strontium vanadate fluorapatite (V$_3$Sr$_5$O$_{12}$F); r²SCAN+rVV10; formation energy: -3.27 eV per atom
Ti3Sn7O20 (space group Cmmm); HSE; net magnetic moment: 0.00 μB per atom
rhombohedral Bi$_2$Se$_3$; r²SCAN+D4; density: 7.41 g/cm³; energy above competing phases: -73 meV/atom [lab value: density 7.51 g/cm³ (tetradymite)]
Ag2ZnSnS4 (space group Pc), (010) surface; r²SCAN; ionization potential: 6.04 eV
Gd2SiO5 (space group Pnma); HSE; computed band gap: 5.75 eV [lab value: Gd2SiO5 (P21/c): band gap 5.95 eV]
ordered Mg$_{0.75}$Zn$_{0.25}$Te (space group P$\bar{4}$3m), start: HSE06; G0W0@HSE06; least direct gap by G0W0 from HSE06: 3.59 eV; excess of the least direct gap over the band gap by G0W0 from HSE06: 0.00 eV
Zr$_3$MgO (space group Cmcm); GGA-PBEsol; bulk modulus: 109 GPa
ordered Hf$_{0.5}$Zr$_{1.5}$N (space group Amm2); r²SCAN+rVV10; mean surface energy of the equilibrium shape: 2.36 J/m²; flatness of the equilibrium shape: 1; elongation of the equilibrium shape: 1.05; sphericity of the equilibrium shape: 0.95; formation energy of a 5 nm particle: -1.130 eV per atom
Sc$_7$As$_3$ (110) surface (space group I4/mcm); r²SCAN (remark: on the Sc side of (110), next to Sc); barrier to splitting adsorbed H2 in r2SCAN: 0.07 eV; energy of H2's fragments side by side in r2SCAN: -1.62 eV; transition-state energy for splitting H2 in r2SCAN: -0.17 eV
ZnHgMg$_2$Se$_4$ (space group I$\bar{4}$2m), start: r²SCAN; G0W0@r²SCAN; least direct gap by G0W0 from r2SCAN: 2.55 eV; excess of the least direct gap over the band gap by G0W0 from r2SCAN: 0.00 eV
low-temperature GeS$_2$ (space group Fdd2); r²SCAN+rVV10, harmonic; lowest optical phonon at Γ (negative if imaginary) by r2SCAN: 37 cm⁻¹; highest phonon at Γ without the LO shift by r2SCAN: 434 cm⁻¹; lowest phonon among the waves that double the cell (negative if imaginary) by r2SCAN: 17 cm⁻¹; most imaginary phonon (negative, or 0 if there is none) by r2SCAN: 0 cm⁻¹; top of the phonon spectrum by r2SCAN: 442 cm⁻¹; mean phonon frequency by r2SCAN: 236 cm⁻¹
Ca3YTe4 (space group R-3m), (01-18) surface, slab: large; RPBE; adsorption energy of H by RPBE: 0.06 eV
Ta$_2$HfN (space group P4/nmm), compare: mixture; RPBE against the same mixture relaxed again; energy in RPBE above the mixture of its competing phases: 42 meV per atom
Hf$_3$Si$_2$ (space group P4/mbm); r²SCAN; shear modulus: 105 GPa; Young's modulus: 256 GPa
Tl$_7$Er (211) surface (space group Fm$\bar{3}$m); r²SCAN+rVV10; surface energy: 0.66 J/m²
VHfAs (space group Pnma); r²SCAN (remark: the magnetic order is undecided); largest atomic moment: 0.70 μB; magnetisation: 0.00 T; size of the spin polarisation at Fermi level: 0.00 %; lead of parallel spins over the best other order: -2 meV per magnetic atom
BaSr3Ti4O12 (space group I4mm), Rh on Ti's site; the study of a defect (r²SCAN, along one configuration coordinate); width of the defect's emission band at half its height, at 300 K: 0.56 eV; defect's Huang-Rhys factor: 8.1
VNa$_3$O$_4$ (space group Pmn2$_1$); an optimally tuned hybrid (PBE-based); computed excess of the least direct gap over the band gap, by the optimally tuned hybrid: 0.07 eV; tuned share of exact exchange at short range: 25.4 %; spread of the Wannier function that it's tuned on: 1.03 Å²
GaCdON (space group Pca2$_1$); HSE; computed least direct gap: 1.65 eV; computed band gap with spin-orbit coupling: 1.65 eV
Zr$_6$Bi$_7$PrO$_{24}$ (001) surface (space group P1); r²SCAN; surface energy: 0.78 J/m²
Sr$_3$BO$_3$As (space group P6$_3$/mmc); r²SCAN+rVV10; formation energy: -2.64 eV per atom
rutile TaO$_2$ (101) surface; r²SCAN; surface energy: 1.31 J/m²
Rh$_2$NiS$_4$ (space group Fd$\bar{3}$m); r²SCAN; net magnetic moment: 0.00 μB per atom
Sr2ZnS3 (space group Pnma); r²SCAN; volume: 23.6 Å³ per atom
AgRbS$_3$ (space group C2/c); DD-r²SCANH with spin-orbit coupling; computed band gap: 2.60 eV
Sn$_{11}$CdBa$_4$O$_{16}$ (space group Pm); r²SCAN; hole mass in the heaviest direction: 2.32 mₑ; holes' distance to the next band at their edge: 0.19 eV; holes' least distance to the next band, among the states near their edge: 0.07 eV; distance from the holes' edge to the other spin's: 0.00 eV
AlV$_2$B$_6$ (space group P6/mmm); r²SCAN, with faces that a learned potential relaxed and DFT didn't; formation energy of a 5 nm particle, from slabs that a learned potential relaxed and DFT didn't: -0.343 eV per atom
Ru$_4$CaB$_4$ (space group I4$_1$/acd); r²SCAN; volume: 11.5 Å³ per atom
Pd$_{13}$Rh$_2$ (space group P$\bar{1}$); GGA-PBEsol (remark: the magnetic order is undecided); net magnetic moment: 0.10 μB per atom
V$_4$AgO$_{10}$ (space group Cm); r²SCAN; density: 4.21 g/cm³; energy above competing phases: 11 meV/atom; cohesive energy: 5.63 eV/atom; states at Fermi level: 0.19 per eV per atom
Zn$_2$K$_2$Se$_3$ (space group C2/c); r²SCAN+rVV10; density: 4.03 g/cm³; energy above competing phases: 21 meV/atom; cohesive energy: 2.99 eV/atom
SnGa$_4$Sb$_2$Te (110) surface (space group I$\bar{4}$2m); r²SCAN+rVV10; semilocal electron affinity: 3.95 eV; semilocal ionisation energy: 4.61 eV